DFT results

Formula & Space group & Functional & Average volume per atom [Å3/atom] & expt. \\
\hline
trigonal lead metaantimonate (PbSb2O6) & P-31m & r²SCAN & 14.7 & volume 14.54 Å³/atom (diffraction) \\